Computed values

DFT-LDA run on antiperovskite SnCa3O in Pm-3m finished: formation enthalpy = -2.0 eV per atom
GGA-PBEsol run on IrMo2ZrSi4 in Pm finished: formation enthalpy = -0.4 eV per atom
revPBE+D3(BJ) run on zincblende CdS in F-43m (remark: doubtful: it includes the strain energy of another functional's geometry) finished: formation enthalpy = -0.7 eV per atom; vs experiment: formation enthalpy -147.6 kJ/mol (powder, 298 K, oxide melt drop solution calorimetry)
r2SCAN+rVV10 run on CuPtV2Sc2 in P4/mmm (remark: doubtful: it includes the strain energy of another functional's geometry) finished: formation enthalpy = -0.1 eV per atom
GGA-PBE run on CdScSi in P-6m2 finished: formation enthalpy = -0.3 eV per atom
PBE+D3(BJ) run on SnCdO2 in P21/m finished: formation enthalpy = -1.1 eV per atom
GGA-PBE run on ordered SnSSe0.5Te0.5 in P3m1 (remark: doubtful: it includes the strain energy of another functional's geometry) finished: formation enthalpy = 0.0 eV per atom
PET-MAD-S 1.6 (machine-learned potential) run on In2NP in Pmc2_1 finished: formation enthalpy = -0.2 eV per atom